## tetragonal ZrOS in #129, +3% [110] uniaxial strain, lateral dimensions fixed
r2SCAN results
calculated smallest direct gap: 1.314 eV

## Sn2Si6C7Ge in P3m1, -1% biaxial strain in the (0001) plane
PBEsol results
cell volume per atom: 12.8 Å³ per atom

## BaSrTi2O6 in #99
RPBE results
calculated smallest direct gap: 2.444 eV
observed: BaSrTi2O6 (alloy, Pm-3m): smallest direct gap = 3.96 eV (film, optical transmittance)

## Ge2SSe3 in #5, +0.8% [001] uniaxial strain
HSE06@PBE results
calculated smallest direct gap: 2.718 eV

## 2H-WSSe, +2% (0001) biaxial strain, out-of-plane dimension fixed
PET-OMat-S+D3(BJ) (machine-learned potential) results
frequency of the lowest Γ-point optical mode (negative values denote imaginary frequencies): 21.83 cm^-1

## PbGe in P-3m1
SCAN results
electronic density of states near the Fermi level (within about 0.2 eV): 0.533 states/eV per atom
Fermi velocity averaged over the Fermi surface: 7.446 10⁵ m/s

## Ti2SSeTe2 in #156, same cell size and shape as Hf2SSeTe2
PBE+D3(BJ) results
mean nearest-neighbour (NN) spacing: 2.634 Å

## GdLaPt4 in F-43m
PBEsol results
cell parameter a: 7.682 Å
mass density: 15.77 g cm⁻³
mean nearest-neighbour (NN) spacing: 2.867 Å

## Ti4Si3Ge in P2/m
MACE-MPA-0 (machine-learned potential) results
remark: doubtful
Voigt–Reuss–Hill shear modulus: 42.84 GPa
aggregate Young's modulus Y (VRH): 115.0 GPa
ν_VRH: 0.342
vL (polycrystal): 6.062 km s⁻¹
aggregate shear-wave velocity VS: 2.973 km s⁻¹
Debye temperature (elastic): 403.8 K

## LuYAu2Bi4 in #99
MACE-MPA-0 (machine-learned potential) results
E_f: -0.49 eV atom⁻¹

## CdHg3Br8 in #111, under biaxial strain of +1% in the (001) plane
PET-OMAD-S+D3(BJ) (machine-learned potential) results
elastic strain energy: 0.274 meV atom⁻¹
mean biaxial stress (tension positive): 0.153 GPa

## AgInI2, 2D slab
LAK results
remark: doubtful
hole conductivity effective mass (directional harmonic mean): 0.812 m_e